First-principles data

| formula | space group | system | experiment | method | remark | highest zone-center phonon frequency [cm-1] |
|---|---|---|---|---|---|---|
| SrFeCoSi2 | I-4m2 | +0.75% biaxial strain in the (001) plane | - | HSE | without LO-TO splitting | 426 |
| RhSn2 | Fm-3m | biaxially strained by +1% in the (001) plane | - | HISS | without LO-TO splitting | 168 |
| Cd2Zn3S2Te3 | R3m | - | - | Stillinger-Weber (force field) | without LO-TO splitting | 417 |
| Mg4NbBiN6 | Cm | - | - | r²SCAN | without LO-TO splitting | 813 |
| TaNbCu3Al3 | P4mm | +3% biaxial strain in (001), no Poisson relaxation | - | PET-OMAD-S (machine-learned potential) | without LO-TO splitting | 303 |
| KNdSe2 | R-3m | - | - | r²SCAN | without LO-TO splitting | 171 |
| Mg2AsI | R3m | - | - | GGA-PBEsol | without LO-TO splitting | 279 |
| wolframite-type InVO4 | - | biaxially strained by +1.5% in the (100) plane | unstrained InVO4 (Cmcm): highest zone-centre phonon 918 cm⁻¹ (Raman) | GGA-PBEsol | without LO-TO splitting | 797 |